Computed values

Compound & Symmetry & Case & Method & V/N [Å^3/atom] & experiment \\
\hline
MnAg$_{2}$AuS$_{4}$ & No. 121 & -0.5% biaxial strain in the (001) plane & r²SCAN+rVV10 & 21 & - \\
Ni2In & Fd-3m & - & PBEsol & 13 & Ni2In (P63/mmc): volume 13.56 Å³/atom (diffraction) \\
HfTiNi2W2 & Imm2 & - & HSE03 & 15 & - \\
HfZr$_{2}$Ti$_{6}$CN$_{2}$ & No. 8 & - & HSE03 & 15 & - \\
Sc$_{2}$CuGa$_{3}$ & No. 156 & - & PBEsol & 17 & - \\
Hf$_{3}$SiC & No. 221 & - & MACE-MPA-0 (machine-learned potential) & 17 & - \\
Mg$_{2}$Y$_{2}$AgAu$_{3}$ & No. 107 & - & PBEsol & 20 & - \\
Na$_{3}$TaSe$_{4}$ & No. 121 & at 3 GPa & PBEsol & 28 & - \\
Ti$_{2}$Ru & No. 63 & - & r²SCAN+rVV10 & 15 & - \\
ScNi4Cd & F-43m & - & PBEsol & 13 & - \\
ScAuS$_{2}$ & No. 156 & - & PBEsol & 20 & - \\
Si$_{5}$C$_{3}$Ge$_{2}$ & No. 119 & +1.6% biaxial strain in the (001) plane & r²SCAN-L & 14 & - \\